HSE06 predicts that Li$_{6}$NBr$_{3}$ (space group #87) has a computed band gap of 3.4 eV.
r2SCAN gives LiTbMg5 (space group I-4m2) (remark: 4f levels left out) a computed band gap of 0.0 eV.
r2SCAN gives Mg$_{2}$TeSe (space group #187) an energy of formation of -1.2 eV/atom.
HSE06 predicts that KBH$_{3}$ (space group #166) has a computed band gap of 5.3 eV.
r2SCAN+rVV10 predicts that Mo$_{6}$Cs$_{2}$Te$_{3}$S$_{3}$ (space group #189) has a density of 5.97 g/cm³, an energy above competing phases of -6 meV/atom and a cohesive energy of 4.68 eV/atom.
r2SCAN gives the potassium rhodium oxide K$_{3}$RhO$_{3}$ (space group #2) a lead of parallel spins over the best other order of -5 meV per magnetic atom.
r2SCAN gives CuBS2 (space group I-42d) a net moment of 0.0 μB/atom.
r2SCAN+rVV10 gives the rubidium manganese iron fluoride RbMnFeF$_{6}$ (space group #47) a largest atomic moment of 4.07 μB, a magnetisation of 0.00 T and a lead of parallel spins over the best other order of -122 meV per magnetic atom.
PBEsol gives the lithium tin sulfide LiSnS$_{2}$ (space group #164) a density of 4.11 g/cm³ and a states at Fermi level of 0.40 per eV per atom.
r2SCAN with spin-orbit coupling gives the radium copper tin telluride RaCu$_{2}$SnTe$_{4}$ (space group #23) a Rashba coefficient of the conduction edge in r2SCAN of 0.66 eV Å, a share of the conduction edge's spins on one axis in r2SCAN of 97 %, an overall share of the conduction edge's spins on one axis in r2SCAN of 96 % and a valley splitting of the valence edge in r2SCAN of 0.000 meV.
HSE06 predicts that ZrTi2S6 (space group C2/m) has a computed band gap of 1.0 eV.
r2SCAN gives the cobalt beryllium boride CoBeB (space group #107) (remark: the magnetic order is undecided) a net moment of 0.1 μB/atom.
r2SCAN+U gives the sodium vanadium chloride NaVCl$_{3}$ (space group #63) a volume of 25 Å³/atom.
r2SCAN+rVV10 predicts that the potassium silver fluoride K$_{2}$AgF$_{6}$ (space group #139) has an energy to give off F2 of 1.37 eV per molecule and a mass that the first step gives off as F2 of 6.3 %.
HSE06 predicts that the lithium zinc oxide Li$_{10}$Zn$_{2}$O$_{7}$ (space group #2) has a computed least direct gap of 5.08 eV.
r2SCAN gives the lanthanum gold antimonide La$_{2}$Au$_{6}$Sb$_{3}$ (space group #12) (non-spin-polarized) an energy of formation of -0.6 eV/atom.
r2SCAN predicts that Zr3Os4CuBe (space group C2/m) has a net moment of 0.0 μB/atom.
r2SCAN+U gives FeP$_{2}$O$_{6}$ (space group #98) a density of 1.37 g/cm³.
HSE06 with spin-orbit coupling predicts that the strontium silver arsenide SrAgAs (space group #194) has a computed band gap of 0.4 eV.
r2SCAN gives the rhodium palladium hydride Rh$_{2}$PdH$_{5}$ (space group #156) a net moment of 0.0 μB/atom.
r2SCAN+D4 gives S$_{3}$Br$_{3}$AsF$_{6}$ (space group #1) a volume of 21 Å³/atom.
r2SCAN+rVV10 gives Ga(SO4)F (space group P1, no. 1) a shear modulus of 24 GPa and a Young's modulus of 62 GPa.
PBE gives HgRbOBr (space group #51) a net moment of 0.0 μB/atom.
r2SCAN+rVV10 predicts that AlTlSi$_{2}$O$_{6}$ (space group #140) has a volume of 16 Å³/atom.
r2SCAN gives the thallium copper hafnium telluride Tl$_{2}$Cu$_{2}$HfTe$_{4}$ (space group #21) an electronic permittivity by r2SCAN of 10.18.
r2SCAN predicts that LiCaGdSn intermetallic (space group #216) has a largest atomic moment of 7.41 μB, a magnetisation of 0.00 T, a size of the spin polarisation at Fermi level of 0.0 % and a lead of parallel spins over the best other order of -60 meV per magnetic atom.
r2SCAN+rVV10 predicts that the iron silicide Fe$_{2}$Si$_{3}$ (space group #123) has a net moment of 0.0 μB/atom.
derived from the RPA on formation and cohesion (on PBEsol's orbitals) gives NiAl intermetallic (space group #198) a heat of formation per weight by the RPA of 1.268 kJ/g.
PBE gives HfCrGe (space group Pnma) a largest atomic moment of 1.67 μB, a magnetisation of 0.00 T, a size of the spin polarisation at Fermi level of 0.0 % and a lead of parallel spins over the best other order of -19 meV per magnetic atom.
r2SCAN gives the neptunium vanadium boride NpVB$_{4}$ (space group #55) a magnetisation of 0.56 T, a size of the spin polarisation at Fermi level of 77 % and a lead of parallel spins over the best other order of 14 meV per magnetic atom.
r2SCAN+U gives CoVO3 (space group Cc) an energy of formation of -2.0 eV/atom.
r2SCAN+U predicts that the chromium oxide Cr$_{2}$O$_{3}$ (space group #155) has a largest atomic moment of 2.44 μB, a magnetisation of 0.00 T and a lead of parallel spins over the best other order of -125 meV per magnetic atom. As measured, Cr2O3 (R-3c) has an ordered moment of 2.48 μB (for Cr, by spherical neutron polarimetry).